intermetallic SrAg (Pnma); r2SCAN+rVV10; elastic shear modulus 15 GPa; Young's modulus 40 GPa
rubidium cadmium chloride (RbCdCl₃) (Pnma); r2SCAN+rVV10; mean atomic volume 26.6 Å3/atom [measured: volume 26.90 Å³/atom (diffraction)]
hafnium zirconium oxide (Hf₃ZrO) (Cm), (001) surface plane; the study of adsorption in BEEF-vdW (on RPBE's structures); BEEF-vdW ensemble standard deviation of the CO adsorption energy 0.36 eV
gallium niobium oxide (GaNb₃O₉) (Pmc2₁); r²SCAN; net magnetic moment μ 0.00 Bohr magnetons per atom
Ca5Rh2Hg (I4/mcm); r²SCAN; elastic shear modulus 16 GPa; Young's modulus 43 GPa
intermetallic La₂Pd₃Al₂(010) slab (Cmcm); r²SCAN; surface energy per unit area 1.01 J/m²
scandium titanium nitride (Sc₂TiN) (Immm), (103) surface plane; r2SCAN+rVV10; workfunction 3.24 eV
cubic perovskite BaSnO₃; r2SCAN+rVV10; DOS effective mass of electrons mde 0.20 mₑ; hole density-of-states effective mass 6.35 mₑ; minimum interband spacing to the next-higher band over near-edge electron states 3.76 eV; electron effective mass in the lightest direction 0.21 mₑ; effective electron mass mn* in the direction of largest mass 0.21 mₑ; energy separation between the CBM and the opposite-spin conduction band edge 0.00 eV [measured: BaSnO3 (cubic perovskite, Pm-3m): electron mass 0.19 m_e (film, 1.6e+19 carriers per cm³, n-type, at or below this carrier density)]